Calculated properties

## Ni2YSi2 (space group I4/mmm), +2.25% biaxial strain parallel to (001)
PBEsol results
cell volume per atom: 14.9 Å³/atom
experiment: unstrained Ni2YSi2 (I4/mmm): volume = 14.97 Å³/atom (diffraction)

## Co2PdNi2 (space group R-3m), +1% biaxial strain in the (0001) plane
SevenNet-l3i5 (machine-learned potential) results
cell volume per atom: 12.0 Å³/atom

## ordered Ta0.5Nb0.5P (space group Imm2), +2% biaxial strain parallel to (001)
PET-OMAD-S (machine-learned potential) results
cell volume per atom: 15.8 Å³/atom

## ordered Ge0.5Si0.5O2 (space group Ima2), at 3 GPa
rigid-ion Morse (force field) results
cell volume per atom: 16.1 Å³/atom

## NiCoMo2 (space group Pmmm)
PBE results
cell volume per atom: 13.1 Å³/atom

## NbHfN2 (space group Imma), at 2.5 GPa
PET-OMat-S (machine-learned potential) results
cell volume per atom: 11.3 Å³/atom

## B2 AlCo (space group Pm-3m)
r2SCAN results
cell volume per atom: 11.3 Å³/atom

## ordered Hf0.5Zr0.5 (space group P-6m2)
PET-MAD-S 1.6 (machine-learned potential) results
cell volume per atom: 23.0 Å³/atom

## Rh2Th (space group P63/mmc), at 6 GPa
r²SCAN+SOC results
cell volume per atom: 18.2 Å³/atom
experiment: Rh2Th (P63/mmc) at ambient pressure: volume = 18.09 Å³/atom (diffraction)

## Sn2GeSi7 (space group Cm), -1% biaxial strain in the (010) plane
GFN1-xTB (tight binding) results
cell volume per atom: 23.5 Å³/atom

## PdPtSi2 (space group Pmc21), +3% biaxial strain parallel to (001)
PBEsol results
cell volume per atom: 15.3 Å³/atom

## WS2 (space group P63/mmc), +1.2% biaxial strain parallel to (0001)
LDA results
cell volume per atom: 17.5 Å³/atom
experiment: unstrained WS2 (P63/mmc): volume = 17.68 Å³/atom (diffraction)